RPBE gives Fe2RuPd in Pmmm, No. 47 (on the lattice of Fe2CoPd) a DOS near E_F (about ±0.2 eV) of 1.095 states/eV per atom, an average v_F of 2.695 10⁵ m/s, a spin polarisation of the electronic states near the Fermi level of -14.95 % and a largest atomic spin magnetic moment of 2.341 μB.

PBEsol gives cubic perovskite yttrium orthoaluminate (at 2 GPa) (remark: doubtful) a ΔH relative to R-3c of 101.0 meV per atom.

Measurements on unstrained ZnS (P63mc) find an electron mass of 0.28 m_e (experimental value quoted from Madelung's 1992 compilation). GLLB-SC gives wurtzite ZnS in P63mc (+3% uniaxial strain along [1-100]) an electron effective mass of 0.19 m₀.

GFN1-xTB (tight binding) gives In8P7As in R3 (remark: without LO-TO splitting) an ω_max(Γ) of 347 1/cm.

PBEsol predicts that TaMoC2 in P4/mmm has a Debye temperature derived from elastic moduli of 639.2 K.

PBE predicts that SnGe2Se3 in C2/m, No. 12 (at 1.5 GPa) has a distance from germanium to the furthest atom in its first coordination sphere of 2.901 angstrom and a ΔV/V of -2.739 %.

MACE-MPA-0 (machine-learned potential) gives InAl3O6 in Cm, No. 8 a volume per atom of 11 Å3/atom.

r2SCAN gives Zn3SSe2 in Cmc2_1, No. 36 a volume per atom of 22 Å3/atom.

LDA gives HfZrN2 in P-6m2, No. 187 (-0.8% biaxial strain in the (0001) plane) a strain component in the direction normal to (0001) of 0.420 %.

LAK gives MoCrO6 in Amm2 (+0.75% biaxial strain in the (001) plane) an electron effective mass of 0.95 m₀.

PBEsol predicts that a sheet of MoReS2Se2 (+3% uniaxial strain in its plane, at right angles to a shortest lattice vector) has an in-plane transverse strain of -0.471 %.

PBE gives Sn7Si5 in Cm, No. 8 a DOS near E_F (about ±0.4 eV) of 0.099 states/eV per atom.

SevenNet-0 (machine-learned potential) predicts that InB3N2As2 in Pmm2, No. 25 (remark: doubtful: it includes the strain energy of another functional's geometry) has a heat of formation of 0.3 eV atom⁻¹.

PBE predicts that zinkosite (zinc sulphate) (-2% biaxial strain in the (100) plane) has a distance from zinc to the furthest atom in its first coordination sphere of 2.287 angstrom and a strain component in the direction normal to (100) of 1.354 %.

PET-OMat-S (machine-learned potential) predicts that Hf2Zr2C3N in R-3m, No. 166 (+1.2% biaxial strain in the (0001) plane) has an energy difference ΔE with respect to the unstrained lattice of 5.309 meV per atom and a half-trace of the in-plane stress tensor (compression negative) of 5.630 GPa.

PBE gives Sr2In2AlPb in P3m1, No. 156 (remark: doubtful) a c-axis length of 8.615 angstrom.

r²SCAN+rVV10 predicts that a two-dimensional structure of ZrTiSnS6 has an E_vac − E_VBM of 6.8 eV.

PBEsol gives half-Heusler TiFeSb a DOS near E_F (about ±0.2 eV) of 1.144 states/eV per atom, an average v_F of 1.875 10⁵ m/s, a spin polarisation of the electronic states near the Fermi level of -66.08 %, a G_H of 50.11 GPa, an E_VRH of 133.8 GPa and an elastic constant C11 of 228.6 GPa.

SevenNet-0 (machine-learned potential) predicts that chromium(III) arsenate in Cmcm, No. 63 (remark: not the ground state) has a G_H of 46.47 GPa, an E_VRH of 118.7 GPa, a ν_VRH of 0.277, a speed of sound (longitudinal, polycrystalline) of 5.815 km/s, a S-wave velocity of the polycrystalline material of 3.232 km/s and a Debye temperature derived from elastic moduli of 469.7 K.

Experiment gives MnSi (phase not stated) a saturation moment per atom of 0.2 μB (helimagnet, moments aligned by field). optB88-vdW gives manganese monosilicide in P6_3/mmc, No. 194 (started as wurtzite) a net magnetization of 1.0 μB/atom.

EAM (force field) predicts that PdCo3 in P4/mmm has a volume per atom of 12 Å3/atom.

PBE gives α-Zr2N2S (remark: without LO-TO splitting) an ω_max(Γ) of 575 1/cm.

PBEsol predicts that copper(I) oxide in Pn-3m, No. 224 (+3% uniaxial strain along [111]) has a lowest Γ-point phonon frequency excluding acoustic modes (imaginary reported as negative) of 60.75 1/cm.

PET-OMat-S (machine-learned potential) predicts that MoNi3 in Pmmn, No. 59 has a heat of formation of -0.1 eV atom⁻¹.